First-principles data

PET-OMat-S (machine-learned potential) gives CsCl-type LiHg (Pm-3m) (-0.75% uniaxial strain along [110]) (remark: without LO-TO splitting) a highest optical phonon frequency at Γ of 251 cm-1. DFT-PBEsol predicts that CaMgTe2 (No. 156) ((0001)-plane biaxial strain: +3.6%) (remark: without LO-TO splitting) has a highest optical phonon frequency at Γ of 228 cm-1. MACE-MPA-0 (machine-learned potential) gives KScNb2O6 (No. 121) (remark: without LO-TO splitting) a highest optical phonon frequency at Γ of 642 cm-1. GFN1-xTB (tight binding) gives Ga3Al3As5Sb (No. 156) ((0001)-plane biaxial strain: -2%) (remark: without LO-TO splitting) a highest optical phonon frequency at Γ of 358 cm-1. DFT-PBEsol gives ZnSiN2 (P3m1) (+0.75% biaxial strain in the (0001) plane) (remark: without LO-TO splitting) a highest optical phonon frequency at Γ of 994 cm-1. SevenNet-0 (machine-learned potential) predicts that K5NaS3 (No. 189) (remark: without LO-TO splitting) has a highest optical phonon frequency at Γ of 265 cm-1. PET-OMat-S (machine-learned potential) gives CaMgSn2 (P4/mmm) (remark: without LO-TO splitting) a highest optical phonon frequency at Γ of 206 cm-1. SevenNet-0 (machine-learned potential) gives HfNbN2 (No. 187) (uniaxial [11-20] strain of +1%) (remark: without LO-TO splitting) a highest optical phonon frequency at Γ of 601 cm-1. DFT-PBE predicts that rhombohedral LaGaO3 (R-3c) (-1.2% biaxial strain in the (0001) plane) (remark: without LO-TO splitting) has a highest optical phonon frequency at Γ of 684 cm-1. SevenNet-l3i5 (machine-learned potential) gives CuCoNi (I4mm) (remark: without LO-TO splitting) a highest optical phonon frequency at Γ of 322 cm-1. MACE-MPA-0 (machine-learned potential) gives Ga5AlAs6 (No. 21) (remark: without LO-TO splitting) a highest optical phonon frequency at Γ of 333 cm-1. PET-OMat-S+D3(BJ) (machine-learned potential) predicts that In2Ga2Se3Te (No. 156) (remark: without LO-TO splitting) has a highest optical phonon frequency at Γ of 254 cm-1. DFT-PBEsol predicts that Na2YS2F (Cmmm) (remark: without LO-TO splitting) has a highest optical phonon frequency at Γ of 434 cm-1. DFT-r2SCAN gives rock-salt strontium selenide (No. 225) (remark: without LO-TO splitting) a highest optical phonon frequency at Γ of 137 cm-1. Measurements on it find a zone-centre TO phonon of 141 cm⁻¹. optB88-vdW predicts that platinum(IV) sulfide (No. 164) (remark: without LO-TO splitting) has a highest optical phonon frequency at Γ of 337 cm-1. When PtS2 (P-3m1) is measured, the highest zone-centre phonon is 343 cm⁻¹ (film, Raman). GFN1-xTB (tight binding) gives In3Ga3As5Sb (No. 8) (remark: without LO-TO splitting) a highest optical phonon frequency at Γ of 256 cm-1. PET-OMat-S (machine-learned potential) predicts that TlAlTi2S6 (No. 25) (remark: doubtful: it relaxed to a cell whose proportions differ from the given one's by over 8%; without LO-TO splitting) has a highest optical phonon frequency at Γ of 554 cm-1. PET-OMat-S (machine-learned potential) predicts that In4Sb3N (No. 215) (remark: without LO-TO splitting) has a highest optical phonon frequency at Γ of 379 cm-1. Tersoff (force field) predicts that zinc-blende SiGe (No. 216) ((110)-plane biaxial strain: +1.6%) (remark: without LO-TO splitting) has a highest optical phonon frequency at Γ of 440 cm-1. Experimentally, Si0.5Ge0.5 (diamond-type random alloy, Fd-3m) has a highest zone-centre phonon of 490 cm⁻¹ (film, 300 K, Raman scattering). rev-vdW-DF2 gives ScInN2 (R-3m) (remark: without LO-TO splitting) a highest optical phonon frequency at Γ of 575 cm-1. DFT-PBEsol predicts that indium(I) chloride (No. 63) (uniaxial [010] strain of -2.4%) (remark: without LO-TO splitting) has a highest optical phonon frequency at Γ of 139 cm-1. PET-MAD-S 1.6 (machine-learned potential) predicts that CdPd2 (No. 227) (remark: without LO-TO splitting) has a highest optical phonon frequency at Γ of 313 cm-1. DFT-PBEsol gives TeO3 (R-3c) (+3.38% shear strain between [0001] and [11-20]) (remark: without LO-TO splitting) a highest optical phonon frequency at Γ of 789 cm-1. DFT-PBE gives VNbO4 (Pmma) (remark: without LO-TO splitting) a highest optical phonon frequency at Γ of 756 cm-1. PET-OMAD-S+D3(BJ) (machine-learned potential) gives Al4Se3S (No. 156) (remark: without LO-TO splitting) a highest optical phonon frequency at Γ of 466 cm-1. PET-OMat-S (machine-learned potential) gives HgInGaSe4 (Aem2) (remark: without LO-TO splitting) a highest optical phonon frequency at Γ of 239 cm-1. DFT (LDA) predicts that ZnSnGe2O4 (No. 107) (remark: without LO-TO splitting) has a highest optical phonon frequency at Γ of 564 cm-1. DFT-PBEsol gives magnesium metatitanate (No. 99) (remark: without LO-TO splitting) a highest optical phonon frequency at Γ of 809 cm-1. As measured, MgTiO3 (R-3) has a highest zone-centre phonon of 714 cm⁻¹ (powder, 293 K, Raman spectroscopy). DFT (LDA) predicts that InAl2BP4 (R3m) (remark: without LO-TO splitting) has a highest optical phonon frequency at Γ of 729 cm-1. DFT-PBEsol gives MgInCH (No. 123) (remark: without LO-TO splitting) a highest optical phonon frequency at Γ of 891 cm-1. DFT-PBEsol gives Cu2GaAlO4 (No. 164) (uniaxial [11-20] strain of +0.5%) (remark: without LO-TO splitting) a highest optical phonon frequency at Γ of 774 cm-1. MACE-MPA-0 (machine-learned potential) predicts that indium(I) bromide (No. 63) (remark: without LO-TO splitting) has a highest optical phonon frequency at Γ of 83 cm-1.